[DFT (LDA)] tantalum tungsten oxide (TaWO4) [Pmmm, no. 47]: density of states N(E) averaged over approximately EF ± 0.4 eV = 0.403 states/eV per atom
[TPSS] strontium palladium arsenide (SrPd2As2) [I4/mmm, no. 139]: density of states N(E) averaged over approximately EF ± 0.4 eV = 0.448 states/eV per atom
[DFT-PBE] galena (PbS) [Fm-3m, no. 225]: calculated lowest direct band-gap energy E_dir = 0.499 eV [experiment: smallest direct gap 0.41 eV (rocksalt, 300 K, direct)]
[RPBE] IrO2 [P42/mnm], (100) surface, 11.4 Å film: density of states N(E) averaged over approximately EF ± 0.2 eV = 0.845 states/eV per atom
[DFT-PBEsol] lithium nickel oxide (LiNiO2) [C2/m, no. 12]: net spin moment = 0.25 Bohr magnetons per atom
[MACE-MPA-0 (machine-learned potential)] Sn3Ge2Si4C3 [Cm] (remark: doubtful: it relaxed to a cell whose proportions differ from the given one's by over 8%): compression modulus = 76 GPa
[vdW-DF-cx] Co3Cu2 [Immm], (001) surface, 19.0 Å film (remark: doubtful: it includes the strain energy of another functional's geometry): surface formation energy = 2.57 J/m2
[DFT (LDA)] Ge2SSe [R3m, no. 160], Cu_{Ge} (site 1 of 2), doped with 25% copper: cell parameter a = 3.703 angstrom
[DFT-PBE] Al2Na2SiGe [P4mm, no. 99], Ti_{Na} (next to 4 Al, 4 Ge, 4 Na and 1 Si), on 1 of 8 sublattice sites: cell parameter a = 4.163 angstrom, cell parameter along the c axis = 7.399 angstrom, average distance from the dopant site to its 13 nearest neighbors = 3.234 angstrom, relative change in volume per atom = -0.119 %
[DFT-PBE] HfTa3 [Cmmm], (010) surface, 4.7 Å film: WF = 4.49 eV
[SCAN] GeSi4 [R3m, no. 160], neutral Va_{Si} (site 1 of 8), supercell size: 40 atoms, chemical potential limit: Si-rich (remark: doubtful: it includes the strain energy of another functional's geometry): energy of formation = 3.53 eV
[DFT (LDA)] niobium tin sulfide (NbSnS4) [C2/m, no. 12], nanosheet, 2-layer stack: WF = 5.95 eV
[DFT-PBEsol] hafnium tantalum silicide (HfTaSi) [Pnma, no. 62], neutral Ta_{Hf}, 24-atom supercell, elemental reference states: energy of formation = 0.43 eV
[DFT-PBEsol] barium strontium chloride (BaSr3Cl8) [Pm-3m, no. 221]: average electronic part of the relative permittivity = 3.029, static refractive index n(0) averaged over directions = 1.740, linear birefringence (e-ray index minus o-ray index) = 0.000
[MACE-MPA-0 (machine-learned potential)] intermetallic Zr4CoAu [I422, no. 97]: compression modulus = 127 GPa
[DFT-PBEsol] α-Ta2C [P-3m1], (10-10) surface, 5.4 Å film: WF = 3.26 eV
[DFT-r2SCAN] BeCdSeTe [P3m1, no. 156], Br_{Te}, on 1 of 9 sublattice sites (remark: doubtful: it includes the strain energy of another functional's geometry): substitution energy E_sub = 1.14 eV
[DFT-r2SCAN] Al8In2P5As5 [Cm, no. 8]: direction-averaged hole mass mh (harmonic mean) = 0.424 m_0
[DFT-PBEsol] zirconium boride (ZrB2) [Cmmm, no. 65]: cell parameter a = 3.152 angstrom, unit cell dimension b = 5.462 angstrom, cell parameter along the c axis = 3.502 angstrom, crystal density = 6.216 g/cm³, mean nearest-neighbour distance = 2.055 angstrom, average nearest-neighbor distance around Zr (CN = 12) = 2.526 angstrom [experiment: ZrB2 (hexagonal, P6/mmm): density 6.12 g/cm³]
[DFT-PBE] Sn2Si3C5 [R3m, no. 160], neutral Va_{Si} (site 3 of 3), 30-atom supercell, elemental reference states (remark: doubtful: it includes the strain energy of another functional's geometry): energy of formation = 6.70 eV
[DFT (LDA)] BiSbI2Br4, sheet: calculated energy gap = 2.38 eV
[DFT-PBEsol] W2GeSi3 [Amm2, no. 38] (remark: doubtful): density of states N(E) averaged over approximately EF ± 0.2 eV = 0.120 states/eV per atom
[PW91] silver barium fluoride (AgBaF3) [Pm-3m, no. 221] (remark: doubtful: the gap is so narrow that the bands may be inverted): me* = 0.43 m_0
[DFT-PBEsol] Al2SeS [R3m]: calculated lowest direct band-gap energy E_dir = 2.346 eV
[DFT-PBEsol] Mg3SSeTe [P3m1, no. 156], Cd_{Mg} (next to 1 S and 3 Se), on 1 of 12 sublattice sites: cell parameter a = 4.244 angstrom, cell parameter along the c axis = 10.48 angstrom, average distance from the dopant site to its 4 nearest neighbors = 2.617 angstrom, relative change in volume per atom = 0.630 %
[DFT-PBEsol] tetragonal WSi2 [I4/mmm], (001) surface, 3.9 Å film: surface formation energy = 2.70 J/m2
[r²SCAN+D3(BJ)] ZnBaOS [Cmcm, no. 63]: calculated energy gap = 2.66 eV [experiment: band gap 3.9 eV (powder, diffuse reflectance)]
[SevenNet-0 (machine-learned potential)] barium titanium oxide (Ba3TiO5) [I4/mcm, no. 140]: formation energy = -2.95 eV per atom
[DFT-PBE] Ge15Si [P3m1]: cell parameter a = 4.058 angstrom, cell parameter along the c axis = 26.61 angstrom
[PBE+D3(BJ)] Al6As5Sb [P3m1, no. 156], Ge_{As} (site 2 of 5), on 1 of 20 sublattice sites (remark: doubtful): net μ_spin per cell = 0.407 μB, maximum site-projected spin moment = 0.055 μB
[DFT-PBE] In3As2Sb [I-4m2, no. 119]: cell parameter a = 4.476 angstrom, cell parameter along the c axis = 19.11 angstrom
[DFT-PBE] rock-salt ScN (001) [Fm-3m, no. 225], 11.3 Å thick film: VBM depth below vacuum = 3.55 eV